DFT results

r2SCAN+rVV10 predicts that C12H11Cl3CoN6 (P-1) (at 1 GPa) has a cell volume per atom of 11 Å³ per atom. In experiments on C12H11Cl3CoN6 (P-1) at ambient pressure, the volume is 11.87 Å³/atom (100 K, diffraction). SevenNet-0 (machine-learned potential) predicts that copper zinc silicon selenide (Cu2ZnSiSe4) (Pmn21) ((010) plane strained biaxially by +1%) has a cell volume per atom of 22 Å³ per atom. PET-MAD-S 1.6 (machine-learned potential) gives Al3BP4 (R3m) an E_f of -0.5 eV atom⁻¹. DFT (PBEsol) predicts that MgZn6Se5Te2 (R3m) (-1.6% biaxial strain in the (0001) plane) has an energy difference ΔE with respect to the unstrained lattice of 4.759 meV per atom and a half-trace of the in-plane stress tensor (compression negative) of -1.872 GPa.